Calculated properties

compound, symmetry, case, functional, remark, bulk modulus [GPa], measured
BiTe, P-3m1, -, PBE+D3, -, 36, -
rhombohedral PdTiSi4, "R-3m, no. 166", -, PET-OMat-S (machine-learned potential), -, 114, -
monoclinic arsenic telluride (As2Te3), "C2/m, no. 12", -, MACE-MPA-0+D3(BJ) (machine-learned potential), -, 26, "bulk modulus = 24 GPa (powder, high-pressure X-ray diffraction)"
tetragonal Y2PCl3, "P4/mmm, no. 123", -, PET-MAD-S 1.6 (machine-learned potential), -, 58, -
hexagonal chromium disilicide (CrSi2), "P6422, no. 181", -, MACE-MPA-0 (machine-learned potential), -, 206, bulk modulus = 172 GPa (single crystal)
Al5P3As2, I-4m2, -, DFT (PBEsol), -, 81, -
orthorhombic Sn2CuAuPt4, "Amm2, no. 38", -, PET-OMat-S (machine-learned potential), -, 155, -
hexagonal MoZrS4, "P-6m2, no. 187", -, GFN1-xTB (tight binding), doubtful: it relaxed to a cell whose proportions differ from the given one's by over 8%, 53, -
silicon (Si), -, -, Tersoff (force field), -, 99, bulk modulus = 99 GPa (diamond)
orthorhombic ZrWGe2Si2, "Amm2, no. 38", -, PET-OMAD-S (machine-learned potential), -, 156, -
zinc blende SnGe, -, -, DFT-LDA, -, 55, -
Hg2ZnTe3, I-4m2, -, DFT (PBEsol), -, 44, -
CsTlIBr, P4/mmm, -, PET-MAD-S 1.6 (machine-learned potential), -, 13, -
hexagonal indium monosulfide (InS), "P63/mmc, no. 194", -, PBE+D3(BJ), -, 30, -
CaBaO4, P21/c, -, DFT (PBEsol), -, 82, -
rhombohedral NbCrCSi, "R3m, no. 160", -, MACE-MPA-0 (machine-learned potential), -, 165, -
wurtzite AlSb, P63mc, -, revPBE, -, 48, "AlSb (phase not stated): bulk modulus = 59.3 GPa (298 K, cubic, from single-crystal elastic constants)"
trigonal V5ZrCN5, "P3m1, no. 156", -, PET-MAD-S 1.6 (machine-learned potential), -, 274, -
alpha-tin monosulfide, "Pnma, no. 62", -, r2SCAN+rVV10, -, 32, "bulk modulus = 38.68 GPa (polycrystal, 97% dense, ultrasonic speeds)"
orthorhombic PtW, "Pmma, no. 51", -, SevenNet-l3i5 (machine-learned potential), -, 295, -
hexagonal ZnMgSe2, "P63mc, no. 186", -, DFT-LDA, -, 60, -
tetragonal RhBaSrO4, "I4mm, no. 107", -, MACE-MPA-0 (machine-learned potential), -, 99, -
trigonal AlScYN3, "P3m1, no. 156", -, PET-OMAD-S (machine-learned potential), -, 196, -
trigonal CaMg2PBi, "P3m1, no. 156", -, PET-OMAD-S (machine-learned potential), -, 45, -
tetragonal copper indium telluride (CuInTe2), "P4/mmm, no. 123", -, DFT (PBEsol), -, 65, "CuInTe2 (chalcopyrite, I-42d): bulk modulus = 45.4 GPa"
orthorhombic Sn2PtFe9, "Cmmm, no. 65", -, MACE-MPA-0 (machine-learned potential), -, 147, -
rhombohedral MnW3, "R-3m, no. 166", -, PET-OMat-S (machine-learned potential), -, 259, -
cubic InY3N4, "Pm-3m, no. 221", constrained to the Sc3InN4 lattice, DFT-LDA, -, 385, -
tetragonal Sn2TeS, "P4/mmm, no. 123", -, r2SCAN meta-GGA, -, 49, -
tetragonal Al4YN5, "I4/m, no. 87", -, PET-OMAD-S+D3(BJ) (machine-learned potential), -, 230, -
cubic cadmium selenide, "F-43m, no. 216", -, MACE-MPA-0 (machine-learned potential), -, 39, CdSe (P63mc): bulk modulus = 55 GPa
CuCoNi2, R-3m, -, EAM (force field), -, 161, -